DFT results

Within r²SCAN, TiOCl (Pmmn) is found to have a calculated band gap E_g of 0.00 eV. In the lab, it shows a band gap of 2.0 eV (orthorhombic FeOCl type, optical spectroscopy). Within r²SCAN, Ru2NbVO8 (Immm) is found to have a calculated band gap E_g of 0.00 eV. NbP (I4_1md) was studied in PW91, where its calculated band gap E_g equals 0.00 eV. As measured, it has a band gap of 0 eV (a metal, no gap). A (11-20)-cut slab of AlYO3 (around 11 angstroms thick, outermost oxygen swapped out for sulfur) was studied in HSE06@PBE, where its calculated band gap E_g equals 4.56 eV. CuPt-ordered AlInP2 (11-20) (R3m) (thickness t = 4.0 Å) was studied in PBE+D3(BJ), where its calculated band gap E_g equals 2.07 eV. When Al0.5In0.5P (alloy, F-43m) is measured, the smallest direct gap is 2.69 eV (film, 5 K). Zn2SeTe (11-20) (P3m1) (thickness t = 8.2 Å) was studied in HSE06@PBE, where its calculated band gap E_g equals 2.89 eV. In the lab, bulk ZnSe0.5Te0.5 (alloy, F-43m) shows a band gap of 2.3 eV. spinel In2MgS4 was studied in HSE, where its calculated band gap E_g equals 2.74 eV. rhombohedral AlBiO3 was studied in HSE, where its calculated band gap E_g equals 4.09 eV.